First-principles data

Crystal & Symmetry & Functional & Remark & Result & measured \\
\hline
α-Zn$_{3}$P$_{2}$ & - & SCAN & - & a 8.000 Å; cell parameter along the c axis 11.282 Å & a = 8.1, c = 11.45 Å (tetragonal) \\
hydroxyl topaz (Al$_{2}$SiO$_{4}$(OH)$_{2}$) & Pnma & revPBE+D3 & - & a 9.000 Å; cell length b 8.547 Å; cell parameter along the c axis 4.672 Å & - \\
PbHfO3 & Pbam & PBE0 & of the electrons alone, at long wavelengths & index of refraction 2.27; birefringence 0.0364 & - \\
Y-211 (BaY$_{2}$CuO$_{5}$) & - & BLYP & - & enthalpy of formation -2.8 eV atom⁻¹ & formation enthalpy = -2660 kJ/mol (orthorhombic Pnma, 298 K, dissolution calorimetry) \\